First-principles data

1. In4PAsSb2 (R3m): PET-OMat-S+D3(BJ) (machine-learned potential) volume 31.0 Å^3/atom
2. RbCo₂P₂ (No. 139): SevenNet-0 (machine-learned potential) formation energy from the elements -0.63 eV/atom
3. NaCl-type InSe, [001] axis strained by +3%, remaining dimensions unchanged: rev-vdW-DF2 (remark: without LO-TO splitting) ω_max(Γ) 98 1/cm; vs measured: unstrained InSe (gamma (layered), R3m): highest zone-centre phonon 227 cm⁻¹ (Raman)
4. SrTi₂Ir₃ (No. 123), same cell size and shape as LaTi₂Ir₃: r²SCAN average nearest-neighbor distance 2.681 Å, average of the 12 shortest interatomic distances from the Sr site 3.195 Å
5. SrInSnH (P3m1): AFQMC E_coh 2.958 eV/atom
6. alpha-BaZrP₂O₈: RS-DDH calculated minimum direct energy gap 7.858 eV
7. CdHg₄Se₄Te (No. 119): HSE06 calculated band gap Eg 0.00 eV
8. MnAgZnIn (No. 99): PBEsol (remark: doubtful: it relaxed to a cell whose proportions differ from the given one's by over 8%) magnetization M 0.73 μB per atom
9. Ba₃SrHf₄O₁₂ (No. 38), +2.4% biaxial strain parallel to (001): r²SCAN calculated minimum direct energy gap 4.045 eV
10. TiZrSnS6 (Cm), +1.6% biaxial strain in the (001) plane, other dimensions held: HSE06+D3(BJ) calculated band gap Eg 1.15 eV
11. D0a NbNi₃, under uniaxial strain of -2% in the [010] direction: r²SCAN a 4.233 Å, b-axis lattice constant 4.964 Å, c lattice constant 4.544 Å, ρ 9.359 g/cm³, average nearest-neighbor distance 2.481 Å, shortest bond length from Ni to its first coordination sphere 2.475 Å; vs measured: NbNi3 (Pmmn): a = 4.25, b = 5.11, c = 4.54 Å (diffraction, on the paper's own axes)
12. Ti₄MoAl (No. 123): PET-MAD-S 1.6 (machine-learned potential) volume 16.6 Å^3/atom
13. Mo₃Sn (No. 123): HSE06 calculated band gap Eg 0.00 eV
14. CaZn₂Si₂ (No. 139): PET-MAD-S 1.6 (machine-learned potential) volume 17.8 Å^3/atom
15. ZrAuZn₄ (No. 191), ε_biax = +1.6% in the (112̄0) plane, all other strains zero: HSE12s+SOC calculated band gap Eg 0.00 eV
16. InGa₂BAs₄ (No. 6): MACE-MPA-0 (machine-learned potential) incompressibility 66 GPa
17. TiZrPbSe₆ (No. 146): LDA (remark: doubtful: it includes the strain energy of another functional's geometry) formation energy from the elements -0.78 eV/atom
18. VMo₂S₅Se (No. 156): vdW-DF2 volume 20.3 Å^3/atom
19. Ru₃AlNi₂ (No. 156): AM05 formation energy from the elements -0.09 eV/atom
20. marcasite FeTe2 (Pnnm): MS2 volume 20.7 Å^3/atom; vs measured: volume 21.44 Å³/atom (diffraction)
21. TaV3Pd4 (I4mm): r²SCAN ρ 10.69 g/cm³, average nearest-neighbor distance 2.597 Å, a 4.433 Å, c lattice constant 12.01 Å, average nearest-neighbor distance around Ta (CN = 14) 2.854 Å, average nearest-neighbor distance around V (CN = 14) 2.839 Å
22. ZnCdInPN4 (Pc): HSE06 calculated band gap Eg 2.06 eV
23. Rh4TiAl5 (P4/mmm): r²SCAN volume 13.8 Å^3/atom
24. MgZnO₂ (No. 65), +1.5% biaxial strain parallel to (001): r2SCAN0 calculated minimum direct energy gap 4.799 eV; vs measured: MgZnO2 (alloy, P63mc): band gap 4.5 eV (film)
25. B2NP (P-4m2): r2SCAN+D4 volume 8.6 Å^3/atom
26. HfRuI₆ (No. 162): HSE06+D3 a 7.359 Å, c lattice constant 6.471 Å, ρ 5.696 g/cm³, average nearest-neighbor distance 2.726 Å, shortest bond length from Ru to its first coordination sphere 2.714 Å, maximum first-shell bond length around ruthenium 2.714 Å
27. PbSbO₂I (No. 63): r²SCAN mean electronic dielectric constant ε∞ 6.197, directionally averaged long-wavelength refractive index 2.489
28. CaPbN2 (I-42d): r²SCAN (remark: without LO-TO splitting) ω_max(Γ) 547 1/cm
29. CsCuSe (No. 63): SCAN calculated band gap Eg 1.80 eV
30. HfSnSe4 (C2/m): r2SCAN+rVV10 a 13.97 Å, b-axis lattice constant 3.777 Å, c lattice constant 6.653 Å, ρ 6.521 g/cm³, average nearest-neighbor distance 2.682 Å, conventional-cell β 117.2 deg
31. Ca₂Rh₃Ni (No. 166): PET-OMat-S (machine-learned potential) frequency of the lowest Γ-point optical mode (negative values denote imaginary frequencies) 101.8 1/cm
32. Cu₂MgGeTe₄ (No. 121): PBEsol incompressibility 52 GPa